Calculated properties

At the r2SCAN meta-GGA level, FeSn2 (I4/mcm) shows a volume of 19.2 Å³/atom. When FeSn2 (I4/mcm) is measured, the volume is 18.92 Å³/atom (295 K, diffraction). According to r2SCAN with the gap of HSE06, with independent particles, potassium platinum oxide (KPt2O3) (R-3m) has a film's extinction coefficient k at 193 nm of 1.19 and a film's refractive index n at 193 nm of 1.75. According to r2SCAN meta-GGA, the (103) surface of Ta2W3Si10 (I4/mmm) has a surface energy of 2.48 J/m2. At the HSE06 hybrid DFT level, rhodium iridium sulfide (RhIr3S6) (P-1) shows a computed band gap of 1.49 eV. According to BSE on r2SCAN, TaOBr3 (P21/m) has a linear dichroism of the O K edge of 5.43 Mb and a depth of the O K edge's first peak under the conduction band by the Bethe-Salpeter equation of 1.1 eV. According to a device simulation on DFT inputs, MgSnSbAs (I212121) (wavelength: 850, thickness: 1000, diameter: 20, bias: 1, gap: HSE06, bands: hse06, electron mobility: 4241, hole mobility: 324) (remark: with an input set by hand) has a mobility of electrons in the photodiode of 4241.0 cm²/(V s) and a mobility of holes in the photodiode of 324.0 cm²/(V s). At the r2SCAN meta-GGA level, LaAlN2 (Pna21) shows a static dielectric constant of 19.2. At the r2SCAN meta-GGA level, lithium tungsten molybdenum nitride (Li2WMo3N6) (P63/mcm) (remark: the magnetic order is undecided) shows a largest atomic moment of 0.58 μB, a magnetisation of 0.00 T, a size of the spin polarisation at Fermi level of 0.00 % and a lead of parallel spins over the best other order of -7.4 meV per magnetic atom. According to r2SCAN+rVV10, rubidium niobium oxide (RbNbO3) (R3m) (NM calculation) has a shear modulus of 35.2 GPa and a Young's modulus of 95.3 GPa. At the a fit to the RPA's screening (on r2SCAN's bands) level, Be2TeSe (I-42d) shows an inverse range of the screening of 1.24 Å⁻¹. According to time-dependent LDA, aluminum sulfide (AlS) (Pnnm) has a main peak of electron energy loss by TDDFT of 16.9 eV. At the strained cells' stresses (r2SCAN+rVV10) level, zinc bismuth antimonide (Zn4BiSb7) (P21) (temperature: 600, bands: hse06, carriers: electrons, doping: 19) shows a longitudinal modulus, as AMSET was given it of 76 GPa.